Calculated properties

| Compound | Symmetry | Case | Method | Remark | V/N [Å^3/atom] | measured |
|---|---|---|---|---|---|---|
| Sn2S3Se | P-1 | - | DFT-LDA | - | 22 | - |
| Sr-Cu compound SrCu | R-3m, No. 166 | (0001) in-plane biaxial strain of +0.75% | PET-OMat-S (machine-learned potential) | - | 31 | - |
| Ag9Zn | P4/m | - | GFN1-xTB (tight binding) | - | 19 | - |
| Cs₆H₄ClF | C2/m, No. 12 | - | r2SCAN+D3(BJ) | - | 32 | - |
| zinc aluminum tin nitride (ZnAl₂SnN₄) | Pm, No. 6 | - | DFT-LDA | - | 12 | - |
| scandium vanadium oxide (Sc₂V₂O₇) | C2/m, No. 12 | magnetic ordering: ferromagnetic | SOGGA | - | 13 | - |
| C14H24Si2 | C2/m | - | r2SCAN+rVV10 | - | 9 | volume = 10.27 Å³/atom (173 K, diffraction) |
| BaPt2P | I41/amd | - | DFT-LDA | - | 25 | - |
| CoAl₂SO₈ | Cmmm, No. 65 | (001) in-plane biaxial strain of -0.8% | DFT (PBEsol) | - | 8 | - |
| Hf-Nb-Mn compound Hf₂NbMn₃ | R-3m, No. 166 | - | HSE03 | doubtful | 18 | - |
| Nb₂Co₂GeSi | Pmc2₁, No. 26 | - | DFT (r2SCAN) | - | 14 | - |
| YFeI | P-3m1 | - | vdW-DF2 | - | 28 | - |
| Ni-Fe compound Ni₃Fe | Pmmm, No. 47 | - | r2SCAN-L | - | 11 | Ni3Fe (Pm-3m): volume = 11.14 Å³/atom (diffraction) |
| VZrCN | R3m | +1% uniaxial strain along [0001] | SevenNet-l3i5 (machine-learned potential) | - | 11 | - |
| Rh2CoPtAl4 | R-3m | -1% biaxial strain in the (0001) plane | hybrid DFT (HSE06) | doubtful | 13 | - |
| titanium palladium gallium antimonide (Ti₂Pd₂GaSb) | Ama2, No. 40 | - | DFT (PBEsol) | doubtful: it relaxed to a cell whose proportions differ from the given one's by over 8% | 18 | - |
| C16H24Cl2N2O4 | P-1 | -1% biaxial strain in the (001) plane | PET-OMAD-S+D3(BJ) (machine-learned potential) | - | 8 | unstrained C16H24Cl2N2O4 (P-1): volume = 8.71 Å³/atom (100 K, diffraction) |
| monoclinic ZrO₂ | - | [001] axis strained uniaxially by -3% | rigid-ion Morse (force field) | - | 12 | unstrained ZrO2 (P21/c): volume = 11.73 Å³/atom (298 K, diffraction) |
| Ti-Ga compound Ti₅Ga₆ | Cmmm, No. 65 | - | DFT (r2SCAN) | - | 16 | - |
| BeP2 | P21/c | +1% biaxial strain in the (010) plane | CHGNet 0.3.0 (machine-learned potential) | - | 16 | - |
| Cr-Ir compound CrIr₃ | Pm-3m, No. 221 | - | WC | - | 14 | - |
| iron osmium boride (Fe₂OsB₃) | R32, No. 155 | - | PET-OMat-S (machine-learned potential) | - | 9 | - |
| rhombohedral KO3I | R3m | - | DFT (PBEsol) | - | 17 | KO3I (P1): volume = 17.76 Å³/atom (diffraction) |
| Ti-In compound Ti₂In₃ | Fdd2, No. 43 | - | DFT (PBEsol) | - | 19 | - |
| RuPd4Zn5 | P4/mmm | - | DFT (r2SCAN) | - | 14 | - |
| silver aluminum bismuth selenide (AgAl₃Bi₂Se₂) | P-4m2, No. 115 | - | DFT (r2SCAN) | - | 28 | - |
| GaB₄AsSb₄ | Cm, No. 8 | (001) in-plane biaxial strain of -2.4% | PET-OMAD-S (machine-learned potential) | - | 18 | - |
| rubidium lead bromide (RbPbBr₃) | R-3c, No. 167 | - | PET-OMat-S (machine-learned potential) | - | 41 | - |
| Ge2SeTe | P4/mmm | - | PET-OMat-S (machine-learned potential) | - | 25 | - |
| cadmium oxide (CdO) | Fm-3m, No. 225 | [001] axis strained uniaxially by -1.5% | DFT (PBEsol) | - | 13 | unstrained CdO (Fm-3m): volume = 12.95 Å³/atom (diffraction) |
| VO2 | Fm-3m | - | vdW-DF2 | - | 9 | VO2 (P21/c): volume = 9.84 Å³/atom (diffraction) |
| Ga₄Al₂AsSb₅ | C2, No. 5 | (001) in-plane biaxial strain of +0.5% | MACE-MPA-0 (machine-learned potential) | - | 29 | - |